compound  space group  system  method  remark  result  observed
Pd6In2BiSb  P-6m2  -  PBEsol  -  average DOS within approximately ±0.2 eV of the Fermi level 0.505 states/eV per atom  -
Zr₃SiP  Cmcm  -  SOGGA11  -  volume per atom 20 Å³ per atom  -
Mn₃Si  Pm3̄n  -  OFR2  -  average DOS within approximately ±0.2 eV of the Fermi level 1.281 states/eV per atom; spin polarization around the Fermi energy 44.76 %; largest on-site spin moment 0.788 Bohr magnetons  Mn3Si (Heusler type, Fm-3m): ordered moment 0.2 μB (for Mn, Mn II site, approximate)
BaGa₂B₂O₇  R32  -  r2SCAN  -  volume per atom 16 Å³ per atom  BaGa2B2O7 (Cmcm): volume 12.36 Å³/atom (diffraction)
CaFe₂B₂  I4/mmm  -  PBEsol  -  bulk modulus B 89 GPa  -
CaSi4O4  I41/amd  -  PBEsol  doubtful  CBM effective mass 1.02 mₑ  -
B8 MgTe  -  -  SCAN0  -  volume per atom 26 Å³ per atom  MgTe (P63mc): volume 33.00 Å³/atom (diffraction)
Ni₃Fe  Pmmm  -  EAM (force field)  -  VRH shear modulus G 121.2 GPa; VRH-averaged elastic modulus E 312.9 GPa; E − E(Pm3̄m) 66.59 meV atom⁻¹; Poisson's ratio νH in the Hill approximation 0.290; polycrystalline longitudinal sound velocity 6.696 km/s; aggregate shear-wave velocity VS 3.640 km/s  -
Na₂H₁₁PO₈  Pmn2₁  under uniaxial strain of -1.5% in the [100] direction  LDA  -  computed energy gap 5.5 eV  -
SrB₂O₃F₂  P31m  -  HSE06  -  computed min. direct gap 9.045 eV; VRH shear modulus G 63.96 GPa; VRH-averaged elastic modulus E 153.7 GPa; elastic tensor component C11 252.3 GPa; elastic tensor component C12 64.42 GPa; elastic tensor component C13 22.47 GPa  -
ordered Ba₀.₅Ca₀.₅Ta₀.₅Nb₀.₅O₃  F4̄3m  at the lattice parameters of BaSrTaNbO₆  r2SCAN  -  mean NN distance 2.192 angstrom; avg. NN distance at the Ca site (12 neighbors) 2.877 angstrom  -
Mn2AlGa  P4/mmm  -  PBEsol  -  volume per atom 13 Å³ per atom  -
FrCrF₆  R3̄m  collinear AFM, moments changing sign from one (0001) plane to the next  r2SCAN  -  computed energy gap 0.0 eV  -
Co₃PtNi₂  I4₁/amd  under biaxial strain of -1.2% in the (001) plane  PBEsol  -  average DOS within approximately ±0.4 eV of the Fermi level 1.194 states/eV per atom; spin polarization around the Fermi energy -60.24 %; largest on-site spin moment 1.697 Bohr magnetons; E_strain 3.281 meV atom⁻¹; average of the two in-plane principal stresses (tension taken as positive) -3.655 GPa  -
FePt₃Ni₂  P1  atomic ordering with Cm symmetry  r2SCAN  -  total magnetic moment per atom 1.0 Bohr magnetons per atom  -
Ca2TiRh3  R-3m  +1.2% biaxial strain in the (11-20) plane  PBEsol  -  computed energy gap 0.0 eV  -